Computed values

Crystal & Symmetry & System & Theory & Remark & Result & experimental value \\
\hline
TaTe$_2$ (tantalum ditelluride) & - & two-dimensional (2D) nanosheet & DFT-PBEsol & - & electronic DOS in a window of about ±0.2 eV centered on the Fermi energy 0.678 states/eV per atom & - \\
ordered TiSe$_{0.5}$Te$_{1.5}$ & - & two-dimensional (2D) nanosheet, lattice fixed to that of Mo$_2$SeTe$_3$ & DFT-PBE & - & electronic DOS in a window of about ±0.2 eV centered on the Fermi energy 0.692 states/eV per atom & - \\
RuNiCu$_2$ & P4/mmm & - & revPBE & - & electronic DOS in a window of about ±0.2 eV centered on the Fermi energy 1.368 states/eV per atom; Fermi-surface average of v$_F$ 2.135 10⁵ m/s; spin polarization ratio near the Fermi energy -46.56 %; maximum spin magnetic moment on a single atom 0.696 Bohr magnetons & - \\
SrRuN$_2$ & P4/nmm & lattice fixed to that of SrSnN$_2$ & DFT-PBE & - & electronic DOS in a window of about ±0.2 eV centered on the Fermi energy 0.726 states/eV per atom & - \\
CoPt$_2$NiSi$_2$ & R3m & pressurized to 12 GPa & WC & - & electronic DOS in a window of about ±0.2 eV centered on the Fermi energy 0.617 states/eV per atom & - \\
Sc2AlSb3 & P-6m2 & - & DFT (r2SCAN) & - & electronic DOS in a window of about ±0.2 eV centered on the Fermi energy 0.258 states/eV per atom & - \\
RuVO4 & Cmmm & +3% biaxial strain in the (001) plane & BLYP & - & electronic DOS in a window of about ±0.2 eV centered on the Fermi energy 0.515 states/eV per atom & - \\
Hf2Te3S3 & - & sheet, +2% biaxial strain in its plane & DFT (LDA) & - & electronic DOS in a window of about ±0.2 eV centered on the Fermi energy 0.215 states/eV per atom & - \\
InGaSb$_2$N$_4$ & Pm & - & DFT (r2SCAN) & - & electronic DOS in a window of about ±0.2 eV centered on the Fermi energy 0.058 states/eV per atom & - \\
RuIr$_2$Co & C2/m & (001) in-plane biaxial strain of +1.6% & DFT-PBE & - & electronic DOS in a window of about ±0.2 eV centered on the Fermi energy 1.183 states/eV per atom; Fermi-surface average of v$_F$ 4.082 10⁵ m/s; spin polarization ratio near the Fermi energy -12.41 %; maximum spin magnetic moment on a single atom 1.360 Bohr magnetons; strain energy per atom 12.00 meV/atom; average in-plane stress (tensile positive) 8.672 GPa & - \\
Ta2NbN3 & P-6 & +1% biaxial strain in the (10-10) plane, other dimensions held & DFT (LDA) & doubtful & electronic DOS in a window of about ±0.2 eV centered on the Fermi energy 0.112 states/eV per atom & - \\
NbW$_3$S$_8$ & - & two-dimensional (2D) nanosheet & DFT-PBE & - & electronic DOS in a window of about ±0.2 eV centered on the Fermi energy 0.307 states/eV per atom & - \\
InAuO & Cmme & (100) in-plane biaxial strain of -3% & rSCAN & - & electronic DOS in a window of about ±0.2 eV centered on the Fermi energy 0.072 states/eV per atom & - \\
SnGe$_2$C & P3m1 & - & r²SCAN+rVV10 & - & electronic DOS in a window of about ±0.2 eV centered on the Fermi energy 0.355 states/eV per atom; Fermi-surface average of v$_F$ 7.472 10⁵ m/s & - \\
Mo$_3$SnTe$_8$ & - & two-dimensional (2D) nanosheet & DFT-PBE & - & electronic DOS in a window of about ±0.2 eV centered on the Fermi energy 0.440 states/eV per atom & - \\
Co & Fm-3m & at 10 GPa & DFT-PBEsol & - & electronic DOS in a window of about ±0.2 eV centered on the Fermi energy 1.104 states/eV per atom; Fermi-surface average of v$_F$ 3.837 10⁵ m/s; spin polarization ratio near the Fermi energy -71.73 %; maximum spin magnetic moment on a single atom 1.652 Bohr magnetons; direction-averaged Drude plasma frequency 7.617 eV; (ρλ)_avg over directions 4.384 10⁻¹⁶ Ω m² & Co (P63/mmc): product of resistivity and mean free path = 12.2 10⁻¹⁶ Ω m² (film, by Fuchs' model, Fuchs-Sondheimer fit of resistivity against thickness); Co (P63/mmc) at ambient pressure: plasma energy = 3.97 eV (Drude fit by eye to infrared optical constants); Co (cubic close-packed (fcc), nanocrystalline, Fm-3m): ordered moment = 1.8 μB (film, 21.6 nm, for Co, 300 K, SQUID magnetometry) \\
AgCu$_3$Ni$_2$Sn$_2$ & Amm2 & (010) in-plane biaxial strain of -3% & DFT-PBE & - & electronic DOS in a window of about ±0.2 eV centered on the Fermi energy 0.447 states/eV per atom; strain energy per atom 9.730 meV/atom; average in-plane stress (tensile positive) -1.799 GPa & - \\
NbWSe$_4$ & P$\bar{6}$m2 & - & PBE+D3(BJ) & - & electronic DOS in a window of about ±0.2 eV centered on the Fermi energy 0.448 states/eV per atom & - \\
RuNiCu$_3$ & I4mm & - & DFT (r2SCAN) & - & electronic DOS in a window of about ±0.2 eV centered on the Fermi energy 0.938 states/eV per atom & - \\
Cs$_2$AuMnCl$_6$ & P$\bar{3}$m1 & pressurized to 8 GPa & RPBE & - & electronic DOS in a window of about ±0.2 eV centered on the Fermi energy 0.310 states/eV per atom; spin polarization ratio near the Fermi energy 83.06 %; maximum spin magnetic moment on a single atom 3.978 Bohr magnetons & - \\
NbP & P-6m2 & +0.5% biaxial strain in the (0001) plane & DFT-PBEsol & - & electronic DOS in a window of about ±0.2 eV centered on the Fermi energy 0.267 states/eV per atom; Fermi-surface average of v$_F$ 3.175 10⁵ m/s; strain energy per atom 0.702 meV/atom; average in-plane stress (tensile positive) 1.425 GPa & - \\
Hf2WN3 & Immm & at 12 GPa & DFT-PBE & - & electronic DOS in a window of about ±0.2 eV centered on the Fermi energy 0.352 states/eV per atom & - \\
GaSb (gallium antimonide) & I$\bar{4}$m2 & pressurized to 1.5 GPa & optB88-vdW & - & electronic DOS in a window of about ±0.2 eV centered on the Fermi energy 0.410 states/eV per atom; Fermi-surface average of v$_F$ 11.47 10⁵ m/s & - \\
GdRuNiSi$_2$ & I$\bar{4}$m2 & +2.25% [001] uniaxial strain, lateral dimensions fixed & LDA (VWN) & - & electronic DOS in a window of about ±0.2 eV centered on the Fermi energy 0.524 states/eV per atom; spin polarization ratio near the Fermi energy -2.33 %; maximum spin magnetic moment on a single atom 6.941 Bohr magnetons & - \\